Computed values

When As2NbTa (#44) (-0.5% biaxial strain in the (001) plane) is calculated with r2SCAN (remark: without LO-TO splitting), the top optical phonon is 268 cm⁻¹. When Al2GaP3 (#21) (-1% biaxial strain in the (010) plane) is calculated with PET-MAD-S 1.6+D3(BJ) (machine-learned potential), the energy relative to the unstrained cell is 1.608 meV/atom and the mean in-plane stress, positive in tension is -1.308 GPa. When BiCuOSe (#129) is calculated with PET-OMat-S (machine-learned potential), the volume is 18 Å³ per atom. When Pb2ZrNbO6 (Fm-3m) is calculated with PBEsol, the volume is 14 Å³ per atom. We ran EAM (force field) on Fe2PdPt (#156) and found that its elastic constant C44 is 44.61 GPa, its Poisson's ratio (Hill average) is 0.363, its longitudinal speed of sound in a polycrystal is 4.238 km/s, its transverse speed of sound in a polycrystal is 1.962 km/s and its elastic Debye temperature is 279.0 K. When Cu2AuIn (F-43m) (at 16 GPa) is calculated with PBEsol+D3(BJ), the volume is 14 Å³ per atom. We ran GFN1-xTB (tight binding) on MoS4Zr (#187) (+3% biaxial strain in the (0001) plane) (remark: doubtful: it relaxed to a cell whose proportions differ from the given one's by over 8%) and found that its calculated smallest direct gap is 0.716 eV. We ran PBE on Ti4C3N (R-3m) (+2.4% biaxial strain in the (0001) plane) and found that its calculated band gap is 0.0 eV. We ran r2SCAN on HfO8Ti2Zr (#8) (-3% uniaxial strain along [010]) and found that its energy relative to the unstrained cell is 8.062 meV/atom and its uniaxial stress, positive in tension is -6.313 GPa. We ran r2SCAN on L10 PdZn (#123) (remark: doubtful: it includes the strain energy of another functional's geometry) and found that its energy of formation is -0.6 eV per atom. As measured, Fe3Ge (P63/mmc) has a volume of 12.21 Å³/atom (diffraction). We ran PBEsol on Fe3Ge (Fm-3m) and found that its volume is 11 Å³ per atom. When Rb2SBr3I3 (R3m) (+1.5% shear strain between [0001] and [1-100]) is calculated with PBEsol, the calculated smallest direct gap is 0.939 eV. Experimentally, BrCrS (orthorhombic FeOCl-type, Pmmn) at ambient pressure has an ordered moment of 3.09 μB (for Cr, 1.8 K, neutron powder diffraction). When BrCrS (#59) (at 4 GPa) is calculated with PBEsol, the largest spin moment on one atom is 2.747 μB. When Mn2S2Tl (#139) is calculated with LDA, the energy of formation is -0.6 eV per atom. When a sheet of PdPtS2Se2 (+0.5% uniaxial strain along a shortest lattice vector) is calculated with HSE06@PBE, the calculated band gap is 2.1 eV. We ran PBEsol on Ni3In2PBr (R3m) (-1% biaxial strain in the (0001) plane) and found that its lattice constant a is 5.307 Å, its lattice constant c is 13.89 Å, its density is 7.597 g/cm³, its mean distance to the nearest neighbour is 2.326 Å, its shortest distance from Br to its first shell of neighbours is 2.357 Å and its longest distance from Br to its first shell of neighbours is 2.357 Å. When CeLa3O4 (#38) (at 15 GPa) is calculated with PBE, the lattice constant a is 3.790 Å, the lattice constant b is 7.572 Å, the lattice constant c is 10.80 Å, the density is 6.653 g/cm³ and the mean distance to the nearest neighbour is 2.283 Å. When cubic AgBr6Cs2Sb is calculated with PBEsol, the mean electron mass is 0.26 electron masses. We ran SevenNet-0 (machine-learned potential) on AlCuO2 (#156) and found that its elastic constant C44 is 13.40 GPa. When CrCuO2 (R-3m) is measured, the ordered moment is 2.8 μB (for Cr, give or take 0.2, the largest moment of an elliptical helix, at 5 K, by neutron diffraction, on a single crystal). We ran AM05 on CrCuO2 (#12) (on the lattice of PdCrO2) and found that its largest spin moment on one atom is 2.603 μB. When CdHg2MgTe4 (#25) (-0.75% uniaxial strain along [001]) is calculated with PBE, the energy relative to the unstrained cell is 0.149 meV/atom and the uniaxial stress, positive in tension is -0.158 GPa. When Sn5Se2Te3 (R-3m) is calculated with LDA, the volume is 28 Å³ per atom. When CoNiSi4 (R-3m) (+2% biaxial strain in the (10-10) plane) is calculated with PBE, the strain normal to the (10-10) plane is -1.560 %. We ran PET-OMat-S (machine-learned potential) on N2SiZn (#160) and found that its energy of formation is -0.5 eV per atom. In the lab, Mg0.5Zn0.5O (alloy) shows a band gap of 4.5 eV (film). We ran revPBE on MgO2Zn (#166) and found that its calculated band gap is 2.8 eV. We ran PBEsol on PbSeTe2Zn2 (#44) and found that its calculated smallest direct gap is 1.052 eV. We ran PBEsol on Ge5HfSi4 (#8) and found that its density is 4.794 g/cm³, its mean distance to the nearest neighbour is 2.413 Å, its lattice constant a is 21.27 Å, its lattice constant b is 3.905 Å, its lattice constant c is 5.658 Å and its β of the conventional cell is 105.4 °. We ran LDA on baddeleyite (O2Zr) and found that its shortest distance from Zr to its first shell of neighbours is 2.046 Å and its longest distance from Zr to its first shell of neighbours is 2.223 Å. Experimentally, unstrained SZn (2H, P63mc) has a band gap of 3.91 eV (2 K, gap at Gamma). We ran HSE06@PBE on 2H-SZn (-0.5% uniaxial strain along [0001]) and found that its calculated band gap is 3.2 eV. We ran PBE0 on HfNiSi (#216) (+1.5% biaxial strain in the (001) plane) and found that its calculated band gap is 1.4 eV. We ran PBE on L12 FePd3 (remark: doubtful) and found that its mean Fermi velocity is 2.875 10⁵ m/s. Experimentally, PbZrS3 (Pnma) has a volume of 23.63 Å³/atom (diffraction). We ran PBE on PbZrS3 (P4mm) and found that its volume is 27 Å³ per atom.